First-principles data

DFT-PBE predicts that MnFe<sub>2</sub> in #65 has a mean atomic volume of 11 Å³ per atom.

DFT-PBEsol predicts that HfZrN<sub>2</sub>F<sub>2</sub> in #115 has an elastic stiffness constant C<sub>13</sub> of 105.0 GPa, an elastic stiffness constant C<sub>33</sub> of 458.6 GPa and an elastic stiffness constant C<sub>44</sub> of 45.07 GPa.

DFT-PBE predicts that monoclinic LiYO<sub>2</sub> (+2.4% (001) biaxial strain, out-of-plane dimension fixed) has a conduction-band effective mass of 0.47 m_0.

DFT-PBEsol predicts that Ge4WSnO8 in P2/m has an enthalpy of formation of -1.4 eV atom⁻¹.

LDA (VWN) gives InBNSb in #156 an electronic DOS in a window of about ±0.2 eV centered on the Fermi energy of 0.135 states/eV per atom.

DFT-PBEsol gives CuSn<sub>4</sub>As<sub>3</sub> in #187 an enthalpy of formation of 0.1 eV atom⁻¹.

PET-OMat-S (machine-learned potential) gives TiCo<sub>2</sub>PtSi<sub>4</sub> in #6 (uniaxial strain ε = -2% along [100]) a mean atomic volume of 14 Å³ per atom.

DFT-PBEsol predicts that Ni<sub>2</sub>Co<sub>3</sub>Al<sub>3</sub> in #99 has a calculated density of 6.728 g cm⁻³, a nearest-neighbor distance averaged over all atoms of 2.394 Å, a lattice parameter along the a axis of 2.922 Å, a lattice parameter c of 10.84 Å and a d<sub>avg</sub> (Co site to first-shell neighbours) of 2.480 Å.

DFT-PBEsol gives Ba3Zr2Te7 in I4/mmm a lattice parameter along the a axis of 5.552 Å, a lattice parameter c of 28.03 Å, a calculated density of 5.718 g cm⁻³ and a nearest-neighbor distance averaged over all atoms of 2.986 Å.

SevenNet-l3i5 (machine-learned potential) predicts that VCoB<sub>2</sub> in #119 has an elastic stiffness constant C<sub>44</sub> of 121.0 GPa.

WC predicts that Y<sub>4</sub>InN<sub>5</sub> in #71 has a calculated lowest direct band-gap energy E<sub>dir</sub> of 0.819 eV.

SevenNet-l3i5 (machine-learned potential) gives Li<sub>6</sub>AsPO<sub>8</sub> in #195 (remark: without LO-TO splitting) an ω<sub>max</sub>(Γ) of 968 1/cm.

SevenNet-l3i5 (machine-learned potential) gives IrCu in #12 (remark: without LO-TO splitting) an ω<sub>max</sub>(Γ) of 284 1/cm.

DFT-PBE gives Rb<sub>8</sub>GaNbO<sub>8</sub> in #12 a calculated density of 3.790 g cm⁻³, a nearest-neighbor distance averaged over all atoms of 2.299 Å, a lattice parameter along the a axis of 12.52 Å, a b of 5.517 Å, a lattice parameter c of 12.37 Å and a lattice angle β of the conventional cell of 91.31 °.

DFT-PBE predicts that Tl<sub>2</sub>AgTiF<sub>6</sub> in #225 ((001) plane strained biaxially by +1%) (remark: doubtful) has an electronic DOS in a window of about ±0.2 eV centered on the Fermi energy of 0.646 states/eV per atom.

SevenNet-l3i5 (machine-learned potential) predicts that HfTi3O8 in C2/m (remark: without LO-TO splitting) has an ω<sub>max</sub>(Γ) of 763 1/cm.

DFT (r2SCAN) gives WO3 in Pm-3m (+0.5% biaxial strain in the (001) plane) a lowest zone-center optical phonon frequency (negative if imaginary) of -299.4 1/cm.

MS2 predicts that RhCo in R-3m has a magnetization M of 1.2 Bohr magnetons per atom.

DFT (LDA) gives KCrP<sub>2</sub>S<sub>7</sub> in #5 a max. atomic spin moment m<sub>s</sub> of 3.112 μB.

DFT-PBEsol gives BaSrZr<sub>2</sub>O<sub>6</sub> in #25 (uniaxial strain ε = -1.5% along [001]) (remark: doubtful) a hole effective mass (harmonic mean over directions) of 1.269 m_0.

DFT (r2SCAN) predicts that a sheet of Ta2NiO5 has an enthalpy of formation of -2.3 eV atom⁻¹.

DFT-PBE gives WSn2 in P6222 (remark: without LO-TO splitting) an ω<sub>max</sub>(Γ) of 205 1/cm.

DFT (r2SCAN) predicts that a two-dimensional structure of TiF<sub>3</sub> has a max. atomic spin moment m<sub>s</sub> of 0.908 μB.

DFT-PBEsol gives CdHgSe2 in P-4m2 a calculated density of 6.838 g cm⁻³, a nearest-neighbor distance averaged over all atoms of 2.643 Å, a lattice parameter along the a axis of 4.330 Å, a lattice parameter c of 6.099 Å and a minimum distance from Hg to any other atom of 2.658 Å.

DFT-PBEsol predicts that K<sub>5</sub>PS<sub>4</sub>Cl<sub>2</sub> in #38 has a conduction-band effective mass of 1.39 m_0.

SevenNet-l3i5 (machine-learned potential) gives Al2As2GaInSb2 in Pm an enthalpy of formation of -0.2 eV atom⁻¹.

PET-OMAD-S (machine-learned potential) gives Ti<sub>2</sub>GaAl in #47 a Voigt–Reuss–Hill shear modulus of 61.51 GPa and an E<sub>Hill</sub> of 156.3 GPa.

PBE0 gives ScInGa2O6 in R3 (+1.5% biaxial strain in the (0001) plane, other dimensions held) a calculated lowest direct band-gap energy E<sub>dir</sub> of 5.015 eV.

In experiments on BaSrTi2O6 (alloy, Pm-3m), the band gap is 3.46 eV (film, optical absorption edge). hybrid DFT (HSE06) predicts that BaSrTi<sub>2</sub>O<sub>6</sub> in #25 has a calculated VBM–CBM gap of 3.5 eV.

WC gives Mg3Zn5O8 in Cm (-1.5% uniaxial strain along [100], other dimensions held) a calculated lowest direct band-gap energy E<sub>dir</sub> of 1.470 eV.

When WSSe (R3m) is measured, the optical gap is 1.77 eV (film, 1 layer, 295 K, micro-photoluminescence peak). GW (G0W0 from PBEsol) predicts that WSSe in #160 has a calculated VBM–CBM gap of 1.1 eV.

DFT (r2SCAN) gives LaPb<sub>3</sub> in #221 a B<sub>0</sub> of 52 GPa.